{"compound": "MnIr2Al4", "space_group": "R-3m", "system": "(0001) surface plane, film thickness 20.1 Å", "method": "GGA-PBEsol", "magnetic moment [μB/atom]": 0.44}
{"compound": "NiAgCu2", "space_group": "R3m", "system": "(11-20) surface plane, film thickness 3.9 Å", "method": "GGA-PBEsol", "magnetic moment [μB/atom]": 0.13}
{"compound": "HoCu2Si2", "space_group": "I4/mmm", "method": "HSE", "magnetic moment [μB/atom]": 0.80}
{"compound": "B1 neptunium monosulfide", "method": "DFT-LDA", "magnetic moment [μB/atom]": 1.82}
{"compound": "FePt2Ni6", "space_group": "C2/m", "system": "(0 0 1) surface plane, film thickness 21.6 Å", "method": "HSE", "remark": "doubtful: the cells may be in different spin or electronic states, so their differences needn't come from the stated change", "magnetic moment [μB/atom]": 1.02}
{"compound": "RbCrVCl6", "system": "(11-20) slab, roughly 9 angstroms thick", "method": "HSE", "magnetic moment [μB/atom]": 0.67}
{"compound": "MnGaSn", "space_group": "I4/mmm", "system": "(001) surface, 12.2 Å film", "method": "r²SCAN", "magnetic moment [μB/atom]": 1.21}
{"compound": "PuCoC2", "space_group": "Amm2", "method": "GGA-PBEsol", "magnetic moment [μB/atom]": 1.19}
{"compound": "Ba3FeSb2O6", "space_group": "P-3m1", "system": "(10-10) surface, 5.0 Å film", "method": "vdW-DF", "remark": "not the ground state", "magnetic moment [μB/atom]": 0.30}
{"compound": "Fe3SnGe", "system": "(10-11) slab, approximately 8 Å thick, indexed in the ordered unit cell, with Os on the outermost Fe sites", "method": "r²SCAN", "magnetic moment [μB/atom]": 1.18}
{"compound": "ordered Hf0.5Ti0.5C", "system": "(100) slab, roughly 10 Å in thickness, a {110} face of the cubic parent, outermost titanium substituted with chromium", "method": "HISS", "magnetic moment [μB/atom]": 0.16}
{"compound": "MnGa3", "space_group": "P4_2/mnm", "system": "(1 0 0) surface plane, film thickness 15.4 Å", "method": "r²SCAN", "remark": "doubtful", "magnetic moment [μB/atom]": 0.46}
{"compound": "UPTe", "space_group": "I4/mmm", "method": "MS-B86bl", "magnetic moment [μB/atom]": 0.52, "experiment": "saturation moment per atom 0.4567 μB (5 K, spontaneous moment from easy-axis magnetisation)"}
{"compound": "Fe2RhAu", "system": "(100) slab, thickness ≈ 8 Å, indexed as {110} in the underlying tetragonal cell, Ag substituted for the outermost Au", "method": "TM", "magnetic moment [μB/atom]": 1.73}
{"compound": "FeNi2O4", "space_group": "Fd-3m", "method": "GGA-PBEsol", "remark": "doubtful: two programs disagree under PBEsol", "magnetic moment [μB/atom]": 0.00}
{"compound": "NbRu2Fe", "space_group": "P4/mmm", "system": "(110) surface, 4.4 Å film", "method": "DFT-LDA", "magnetic moment [μB/atom]": 0.79}
{"compound": "BaCaCoWO6", "space_group": "F-43m", "method": "HSE03", "magnetic moment [μB/atom]": 0.30}
{"compound": "Fe2CuGa3", "space_group": "P4/mmm", "method": "GGA-PBEsol", "magnetic moment [μB/atom]": 0.14}
{"compound": "Cs2CrF6", "system": "(110) slab, roughly 13 angstroms thick", "method": "HSE", "magnetic moment [μB/atom]": 0.22}
{"compound": "Pt3AgCu8", "system": "(001) slab, roughly 13 Å in thickness, a {111} face of the cubic parent, outermost copper substituted with cobalt", "method": "HISS", "magnetic moment [μB/atom]": 0.40}
{"compound": "MnIr2Co", "space_group": "I-4m2", "system": "(1 0 0) surface plane, film thickness 3.6 Å", "method": "GGA-PBEsol", "magnetic moment [μB/atom]": 1.46}
{"compound": "AgSnMnTe3", "space_group": "P2_1/m", "system": "(0 0 1) surface plane, film thickness 9.3 Å", "method": "HISS", "magnetic moment [μB/atom]": 0.67}
{"compound": "CuAlF6", "space_group": "R-3", "system": "(11-20) surface plane, film thickness 9.7 Å", "method": "SOGGA", "magnetic moment [μB/atom]": 0.12}
{"compound": "CeRuSiH", "space_group": "P4/nmm", "system": "(1 0 0) surface plane, film thickness 8.3 Å", "method": "PBEsol+SOC", "magnetic moment [μB/atom]": 0.06}
{"compound": "Ir3Co", "space_group": "R-3m", "method": "HSE", "magnetic moment [μB/atom]": 0.51}
{"compound": "Co2AlSi", "space_group": "Fm-3m", "system": "(1 1 0) surface plane, film thickness 7.9 Å", "method": "DFT-LDA", "magnetic moment [μB/atom]": 0.00}
{"compound": "orthorhombic copper metagermanate", "space_group": "Pmma", "method": "PBEsol+D3(BJ)", "magnetic moment [μB/atom]": 0.19}
{"compound": "Fe4Rh5Cu", "space_group": "P4/mmm", "system": "(101) surface, 11.7 Å film", "method": "GGA-PBEsol", "magnetic moment [μB/atom]": 1.77}
{"compound": "Ir2CoZn", "space_group": "R3m", "system": "(11-20) surface plane, film thickness 6.7 Å", "method": "HSE", "magnetic moment [μB/atom]": 0.75}
{"compound": "CoMnS3", "space_group": "P2_1/m", "system": "(0 1 0) surface plane, film thickness 9.8 Å", "method": "WC", "remark": "doubtful", "magnetic moment [μB/atom]": 0.24}
{"compound": "FePt4Pd", "space_group": "P4/mmm", "system": "(101) surface, 10.6 Å film", "method": "r²SCAN", "magnetic moment [μB/atom]": 0.75}
{"compound": "MnCo4Ni4", "space_group": "I4/mmm", "system": "(1 0 0) surface plane, film thickness 7.4 Å", "method": "GGA-PBEsol", "magnetic moment [μB/atom]": 1.40}